SrY2O4 (Pnma): theory against experiment

Debye temperature: lab: 471 K (polycrystal, 99% dense, from elastic constants, from ultrasonic speeds of sound) | calculated: r2SCAN 485 K; r2SCAN, from the elastic constants 482 K
Band gap: lab: 6.1 eV (vacuum-ultraviolet reflectance) | calculated: GW (G₀W₀@r2SCAN) 6.07 eV; HSE06 5.31 eV; PBEsol 3.67 eV; DD-RSH-CAM with spin-orbit coupling 6.73 eV; an optimally tuned hybrid with spin-orbit coupling 6.19 eV; r2SCAN 4.29 eV; DD-r2SCANH with spin-orbit coupling 6.50 eV; HSE12s 5.61 eV; AK13 4.89 eV; AM05 3.69 eV; r2SCAN+rVV10 4.25 eV; G₀W₀@r2SCAN 6.05 eV; G0W0 with spin-orbit coupling 6.05 eV; TASK 5.32 eV
Young's modulus: lab: 162 GPa (polycrystal, 298 K, 98.8% dense, ultrasonic pulse-echo) | calculated: r2SCAN+rVV10 176 GPa; r2SCAN 173 GPa
Longitudinal speed of sound: lab: 6.175 km/s (polycrystal, 99% dense, ultrasonic pulse-echo) | calculated: r2SCAN, from the elastic constants 6.31 km/s; r2SCAN 6.31 km/s
Thermal expansion at 300 K: lab: 10.8 10⁻⁶/K (298 to 1273 K); 10.9 10⁻⁶/K (300 to 1273 K, high-temperature powder XRD); 10.7 10⁻⁶/K (CaFe2O4 type, orthorhombic, ceramic, 300 to 1773 K, differential dilatometer) | calculated: r2SCAN, quasi-harmonic to first order 10.3 10⁻⁶/K; r2SCAN 10.3 10⁻⁶/K; a learned potential, quasi-harmonic to first order, on a structure that the potential relaxed and DFT didn't 8.9 10⁻⁶/K
Density: lab: 5.28 g/cm³ (polycrystal, 298 K, 98.8% dense, geometric measurement) | calculated: HSE06 5.36 g/cm³; HSEsol 5.51 g/cm³; r2SCAN+rVV10 5.4 g/cm³; r2SCAN 5.35 g/cm³
Shear modulus: lab: 64 GPa (polycrystal, 99% dense, ultrasonic pulse-echo) | calculated: r2SCAN 68 GPa; r2SCAN+rVV10 70 GPa
Static dielectric constant: lab: 15.4 (polycrystal, microwave measurement at 11 GHz) | calculated: PBEsol 20.2; r2SCAN 18.7; HSE06 19.3
Transverse speed of sound: lab: 3.479 km/s (polycrystal, 99% dense, ultrasonic pulse-echo) | calculated: r2SCAN 3.58 km/s; r2SCAN, from the elastic constants 3.58 km/s
Lattice thermal conductivity at 300 K: lab: 7.6 W/(m K) (thermal conductivity, polycrystal, 99% dense, 300 K, laser flash with DSC heat capacity) | calculated: r2SCAN 4.4 W/(m K); Slack's formula on r2SCAN's elastic constants 6.1 W/(m K); Boltzmann equation in the hybrid HSE06, by the Boltzmann equation in HSE06 4.02 W/(m K); Boltzmann equation in PBEsol 3.9 W/(m K); Boltzmann equation in the hybrid HSE06 4 W/(m K); Boltzmann equation in r2SCAN 4.41 W/(m K)